monoclinic O4Sn3 (space group P21/c, No. 14), -3% biaxial strain in the (100) plane | HSE06 hybrid DFT | theoretical band gap: 2.29 eV; vs lab value: O4Sn3 (P21/c): band gap = 2.61 eV (nanostructure, diffuse reflectance)
WSeBr2I2 (space group P1) | DFT-LDA (remark: doubtful) | electron effective mass: 1.52 electron masses
rhombohedral CrO2V (space group R-3m, No. 166), spins parallel | vdW-DF2 | magnetic moment: 0.68 μB per atom
orthorhombic AuNaS (space group Cmcm, No. 63), on the lattice of AuCuS | DFT-LDA | theoretical smallest direct gap: 1.881 eV
Cs2UO2Cl4 (space group C2/m), +0.75% biaxial strain in the (001) plane | DD-RSH-CAM | theoretical smallest direct gap: 7.097 eV
Zn3Se2Te (space group I-4m2), +3% uniaxial strain along [100] | LAK | onset of strong absorption (10 per μm): 3.050 eV | reflectance at 589 nm: 22.80 % | refractive index at 589 nm: 2.816 | extinction coefficient at 589 nm: 0.168 | refractive index at 193 nm: 1.794 | extinction coefficient at 193 nm: 2.028
CGaMo2 MAX phase (space group P63/mmc, No. 194), +2.25% shear strain between [1-100] and [11-20] | GGA-PBEsol | density of states within about 0.2 eV of the Fermi level: 0.568 states/eV per atom | energy relative to the unstrained cell: 2.257 meV/atom | shear stress: 2.449 GPa
α-CO (space group P213) | GAM | onset of strong absorption (10 per μm): 6.023 eV | reflectance at 589 nm: 2.962 % | refractive index at 589 nm: 1.416 | extinction coefficient at 589 nm: 0.000 | refractive index at 193 nm: 1.609 | extinction coefficient at 193 nm: 0.447; vs lab value: CO (P213): refractive index = 1.3 (film, at 632.8 nm, 20 K, laser interferometry)
Hg2PbBi5 (space group Cm) | PET-OMat-S (machine-learned potential) (remark: doubtful: it relaxed to a cell whose proportions differ from the given one's by over 8%; without LO-TO splitting) | highest zone-center phonon: 83 cm⁻¹
orthorhombic GeO8Sr4Ti (space group Cmmm, No. 65), on the lattice of Sr4SiGeO8 | MS0 (remark: doubtful) | electron effective mass: 1.65 electron masses
BaSrZrTiO6 (space group F-43m), +4.5% uniaxial strain along [001] | GGA-PBEsol | volume: 13.6 Å³ per atom
stannite-type Ag2S4SnZn, at 1.5 GPa | HSE06 hybrid DFT | theoretical band gap: 1.48 eV
D022 Al3V (space group I4/mmm, No. 139), +2% biaxial strain in the (110) plane, other dimensions held | MVS | theoretical band gap: 0.00 eV
cubic MgMo5Te8 (space group F-43m, No. 216) | HSE06 hybrid DFT | volume: 26.3 Å³ per atom
Hf4TiV (space group Amm2) | WC (remark: doubtful: it includes the strain energy of another functional's geometry) | formation energy: 0.14 eV per atom
rhombohedral GaIn3Se4 (space group R3m, No. 160) | DFT-LDA | theoretical band gap: 0.32 eV
rhombohedral Sb2Te3 (space group R-3m, No. 166), -1.5% biaxial strain in the (10-10) plane | r²SCAN+D3(BJ) | density of states within about 0.2 eV of the Fermi level: 0.311 states/eV per atom | energy relative to the unstrained cell: 1.412 meV/atom | mean in-plane stress, positive in tension: -0.494 GPa
Sb4Se2S3 (space group C2/c) | rev-vdW-DF2 (remark: doubtful) | extinction coefficient at 589 nm: 1.882
tetragonal BiMnRb (space group P4/nmm, No. 129) | HSE06 hybrid DFT | theoretical smallest direct gap: 1.163 eV | largest spin moment on one atom: 4.404 μB; vs lab value: ordered moment = 4.24 μB (powder, for Mn, 4.2 K, neutron diffraction)
PbZn3Te4 (space group R3m) | DFT-LDA (remark: doubtful: it includes the strain energy of another functional's geometry) | formation energy: -0.15 eV per atom
Ti2MnFe (space group P4/mmm), P4/mmm order with 67% unlike pairs | r2SCAN meta-GGA (remark: doubtful) | theoretical band gap: 0.00 eV
NaNbWO6 (space group P-421m), +1% biaxial strain in the (001) plane | GW (G0W0 from HSE06) | theoretical smallest direct gap: 4.352 eV
Cs2NaNF6 (space group Fm-3m), at 3 GPa | r2SCAN meta-GGA (remark: doubtful) | hole mass (harmonic mean over directions): 6.902 m_e
Zr5Cu2Zn (space group I4/mmm) | PET-OMat-S (machine-learned potential) | formation energy: -0.12 eV per atom